DFT results

DFT (r2SCAN) gives cubic ordered Sr$_{0.5}$Ba$_{0.5}$ (space group Pm-3m) a density of states within about 0.2 eV of the Fermi level of 1.487 states/eV per atom, a mean Fermi velocity of 2.569 10⁵ m/s, a Drude plasma energy (mean over directions) of 2.282 eV and a resistivity times mean free path, ρλ (mean over directions) of 32.53 10⁻¹⁶ Ω m².

DFT (LDA) predicts that tetragonal Nb$_2$Ge$_3$ (space group I4/mmm) (using the W$_2$Ge$_3$ cell parameters) has a density of states within about 0.2 eV of the Fermi level of 0.489 states/eV per atom.

SCAN gives tetragonal Al$_2$CuNi (space group P4/mmm) a density of states within about 0.2 eV of the Fermi level of 0.233 states/eV per atom and a mean Fermi velocity of 9.312 10⁵ m/s.

r2SCAN+SOC predicts that TaZn6Al (space group P4/mmm) has a density of states within about 0.2 eV of the Fermi level of 0.351 states/eV per atom.

DFT (r2SCAN) gives trigonal OsV$_2$ (space group P-3m1) a density of states within about 0.2 eV of the Fermi level of 0.519 states/eV per atom.

HSE12 predicts that orthorhombic MgPd$_2$Pt$_2$ (space group Immm) (using the Pt$_2$Pd$_2$Zn cell parameters) has a density of states within about 0.2 eV of the Fermi level of 0.376 states/eV per atom.

DFT (r2SCAN) predicts that orthorhombic PtRuO$_4$ (space group Cmmm) (+2.4% biaxial strain in (001), no Poisson relaxation) has a density of states within about 0.2 eV of the Fermi level of 0.616 states/eV per atom, an energy relative to the unstrained cell of 20.19 meV/atom and a mean in-plane stress, positive in tension of 11.85 GPa.

DFT (r2SCAN) predicts that tetragonal Ag$_7$Co (space group I4/mmm) (remark: not the ground state) has a density of states within about 0.2 eV of the Fermi level of 0.296 states/eV per atom, a spin polarisation near the Fermi level of -9.79 % and a largest spin moment on one atom of 2.030 μB.

hybrid DFT (HSE06) predicts that Pt2Mo-type VNi2 (space group Immm) (+1.6% biaxial strain in the (010) plane) has a density of states within about 0.2 eV of the Fermi level of 0.620 states/eV per atom, a mean Fermi velocity of 4.811 10⁵ m/s, an energy relative to the unstrained cell of 3.591 meV/atom and a mean in-plane stress, positive in tension of 3.030 GPa.

HSEsol gives trigonal Zn$_2$Ni$_2$Ge (space group P-3m1) (remark: doubtful: the average over energy may be far from the value at the Fermi level itself, and can even change the other way) a density of states within about 0.2 eV of the Fermi level of 0.326 states/eV per atom.

hybrid DFT (HSE06) predicts that B2 rhodium aluminide (space group Pm-3m) (-2% (111) biaxial strain) has a density of states within about 0.2 eV of the Fermi level of 0.167 states/eV per atom, a mean Fermi velocity of 8.022 10⁵ m/s, an energy relative to the unstrained cell of 13.87 meV/atom and a mean in-plane stress, positive in tension of -8.848 GPa.

DFT (PBEsol) predicts that SrCuBiF (space group P4/nmm) has a density of states within about 0.2 eV of the Fermi level of 0.188 states/eV per atom, a shear modulus (Hill average) of 20.70 GPa, a Young's modulus (Hill average) of 54.95 GPa, an elastic constant C11 of 72.00 GPa, an elastic constant C12 of 50.28 GPa and an elastic constant C13 of 41.92 GPa.

SOGGA predicts that orthorhombic Zn$_2$CdSTe$_2$ (space group C222) has a density of states within about 0.2 eV of the Fermi level of 0.017 states/eV per atom.

BEEF-vdW predicts that Hf2SSeTe2 (space group Pm) has a density of states within about 0.2 eV of the Fermi level of 0.156 states/eV per atom.

HISS gives trigonal Sn$_3$Co$_2$ (space group P-3m1) a density of states within about 0.2 eV of the Fermi level of 0.264 states/eV per atom.

SCAN gives orthorhombic ordered Mo$_{0.375}$W$_{0.625}$ (space group Cmmm) a density of states within about 0.2 eV of the Fermi level of 0.404 states/eV per atom.

r2SCAN+D3(BJ) predicts that trigonal ordered Sn$_{0.5}$Ge$_{1.5}$C (space group P3m1) (-0.8% (0001) biaxial strain) has a density of states within about 0.2 eV of the Fermi level of 0.123 states/eV per atom.

hybrid DFT (HSE06) predicts that L21 AlCo$_2$Ta (-0.75% (001) biaxial strain) has a density of states within about 0.2 eV of the Fermi level of 0.145 states/eV per atom, a spin polarisation near the Fermi level of 91.48 %, a largest spin moment on one atom of 1.365 μB, an energy relative to the unstrained cell of 1.665 meV/atom and a mean in-plane stress, positive in tension of -2.688 GPa. As measured, unstrained AlCo2Ta (Fm-3m) has an ordered moment of 0.75 μB (for Co).

DFT (r2SCAN) gives tetragonal Rh$_4$FeGe$_3$ (space group P4/mmm) (using the FeCo$_4$Ge$_3$ cell parameters) a density of states within about 0.2 eV of the Fermi level of 0.703 states/eV per atom, a spin polarisation near the Fermi level of -24.60 % and a largest spin moment on one atom of 3.150 μB.

DFT (PBEsol) predicts that tetragonal CoW$_2$Ta$_2$ (space group I4/mmm) (remark: not the ground state) has a density of states within about 0.2 eV of the Fermi level of 0.930 states/eV per atom, a spin polarisation near the Fermi level of 21.82 %, a shear modulus (Hill average) of 86.82 GPa, a Young's modulus (Hill average) of 233.3 GPa, an elastic constant C11 of 376.8 GPa and an elastic constant C12 of 226.9 GPa.

hybrid DFT (HSE06) predicts that trigonal Ga$_2$Ni$_3$Mn (space group P-3m1) (+1.5% (0001) biaxial strain) has a density of states within about 0.2 eV of the Fermi level of 0.371 states/eV per atom, a spin polarisation near the Fermi level of -40.42 % and a largest spin moment on one atom of 4.197 μB.

DFT (r2SCAN) predicts that trigonal MoZrN (space group P31m) has a density of states within about 0.2 eV of the Fermi level of 0.346 states/eV per atom.

DFT (LDA) predicts that TaRuNiCu (space group Pmmm) (-0.8% biaxial strain in the (001) plane) has a density of states within about 0.2 eV of the Fermi level of 0.200 states/eV per atom, a mean Fermi velocity of 4.076 10⁵ m/s, an energy relative to the unstrained cell of 2.446 meV/atom and a mean in-plane stress, positive in tension of -3.754 GPa.

DFT (r2SCAN) predicts that orthorhombic ordered W$_{0.8}$Mo$_{0.2}$ (space group Fmmm) (under uniaxial strain of +2.4% in the [010] direction) has a density of states within about 0.2 eV of the Fermi level of 0.441 states/eV per atom, an energy relative to the unstrained cell of 10.67 meV/atom and a uniaxial stress, positive in tension of 9.098 GPa.

r2SCAN+rVV10 gives tetragonal AgNiTi$_4$ (space group P4/mmm) (using the Ti$_4$NiCu cell parameters) a density of states within about 0.2 eV of the Fermi level of 0.558 states/eV per atom.

MVS predicts that tetragonal WTiSi (space group P4/nmm) (using the TiVSi cell parameters) has a density of states within about 0.2 eV of the Fermi level of 0.518 states/eV per atom.

DFT (PBEsol) gives InGaAsSb (space group P21/m) (on the lattice of InGaPSb) a density of states within about 0.2 eV of the Fermi level of 0.381 states/eV per atom.

MS0 gives monoclinic Ag$_2$La$_2$O$_5$ (space group C2/m) (-4.5% biaxial strain in (100), no Poisson relaxation) a density of states within about 0.2 eV of the Fermi level of 0.243 states/eV per atom.

WC gives hexagonal Ga$_3$Pt$_2$Sr (space group P6/mmm) a density of states within about 0.2 eV of the Fermi level of 0.585 states/eV per atom.

optB88-vdW predicts that tetragonal Ga$_3$RhBa (space group I4mm) has a density of states within about 0.2 eV of the Fermi level of 0.609 states/eV per atom.

r2SCAN+SOC predicts that LaRhSiN (space group P4/nmm) has a density of states within about 0.2 eV of the Fermi level of 0.327 states/eV per atom.

DFT (PBEsol) predicts that LaRu2SiAs (space group I4mm) (+1% biaxial strain in the (001) plane) has a density of states within about 0.2 eV of the Fermi level of 0.434 states/eV per atom, an energy relative to the unstrained cell of 3.345 meV/atom and a mean in-plane stress, positive in tension of 3.100 GPa.